Computed values

| Compound | Space group | System | Method | Remark | Result | experiment |
|---|---|---|---|---|---|---|
| TmNiAs | F-43m | - | PET-OMat-S (machine-learned potential) | - | Hill shear modulus 63.81 GPa; E_VRH 160.2 GPa; C11 206.8 GPa; C12 60.54 GPa; C44 58.26 GPa; ν_H 0.256 | - |
| ZnSnO3 | P2/c | - | r²SCAN | doubtful | Hill shear modulus 46.74 GPa; E_VRH 124.7 GPa; ν_H 0.334; isotropic aggregate V_P 5.206 km s⁻¹; v_t (polycrystal) 2.596 km s⁻¹; elastic-constant Debye temperature T_D 388.6 K | - |
| ZrHf2C2N | P3m1 | - | MACE-MPA-0 (machine-learned potential) | - | Hill shear modulus 186.6 GPa; E_VRH 455.5 GPa; C11 524.9 GPa; C12 152.0 GPa; C13 150.0 GPa; C33 492.0 GPa | - |
| wurtzite indium nitride | P63mc | - | GGA-PBE | - | Hill shear modulus 53.19 GPa; E_VRH 139.2 GPa; C11 199.7 GPa; C12 92.55 GPa; C13 75.35 GPa; C33 205.6 GPa | C12 = 104 GPa (wurtzite, 300 K); InN (P63mc): C11 = 225 GPa (film, grazing-incidence inelastic x-ray scattering), C13 = 108 GPa (film, grazing-incidence inelastic x-ray scattering), C33 = 265 GPa (film, grazing-incidence inelastic x-ray scattering) |
| KTlCl2 | P-3m1 | at the lattice parameters of KTlBr2 | GGA-PBEsol | - | Hill shear modulus 6.31 GPa; E_VRH 15.70 GPa; C11 17.94 GPa; C12 6.19 GPa; C13 4.62 GPa | - |
| molybdenum | Im-3m | - | PET-OMat-S (machine-learned potential) | - | Hill shear modulus 110.2 GPa; E_VRH 287.7 GPa; C11 434.9 GPa; C12 152.1 GPa; C44 93.22 GPa; ν_H 0.305 | shear modulus = 122 GPa (298 K), Young's modulus = 343 GPa (single crystal or bulk), C11 = 465 GPa (bcc, single crystal), C12 = 179 GPa (single crystal), C44 = 110 GPa (bcc, single crystal, 298 K), Poisson's ratio = 0.3 |
| CsCl-type potassium iodide | - | - | GGA-PBE | - | Hill shear modulus 5.26 GPa; E_VRH 13.84 GPa; C11 31.23 GPa; C12 3.09 GPa; C44 2.33 GPa | KI (Fm-3m): Young's modulus = 15 GPa (polycrystal, 298 K); KI (rock salt, Fm-3m): shear modulus = 6.01 GPa (single crystal, 298 K, Hill average of single-crystal constants, ultrasonic pulse) |
| Sc4InGaN6 | Cm | - | PET-OMAD-S (machine-learned potential) | - | Hill shear modulus 117.1 GPa; E_VRH 293.2 GPa; ν_H 0.252; isotropic aggregate V_P 7.948 km s⁻¹; v_t (polycrystal) 4.580 km s⁻¹; elastic-constant Debye temperature T_D 678.5 K | - |
| CdZnO2 | P-4m2 | - | PET-OMat-S (machine-learned potential) | - | Hill shear modulus 29.89 GPa; E_VRH 82.09 GPa; C11 158.4 GPa; C12 63.50 GPa; C13 98.34 GPa; C33 134.2 GPa | - |
| hexagonal zinc selenide | - | - | PET-MAD-S 1.6 (machine-learned potential) | - | Hill shear modulus 28.50 GPa; E_VRH 73.89 GPa; C11 100.7 GPa; C12 43.34 GPa; C13 34.90 GPa; C33 116.9 GPa | ZnSe (F-43m): shear modulus = 29.1 GPa, Young's modulus = 67 GPa (polycrystal, standard CVD) |
| ZnIn6SiN8 | P3m1 | - | SevenNet-0 (machine-learned potential) | - | Hill shear modulus 51.72 GPa; E_VRH 136.3 GPa; C11 194.8 GPa; C12 96.75 GPa; C13 81.72 GPa; C33 212.5 GPa | - |
| MgZnSc4O8 | F-43m | - | MACE-MPA-0+D3(BJ) (machine-learned potential) | - | Hill shear modulus 72.20 GPa; E_VRH 188.2 GPa; C11 230.6 GPa; C12 123.9 GPa; C44 88.45 GPa; ν_H 0.303 | - |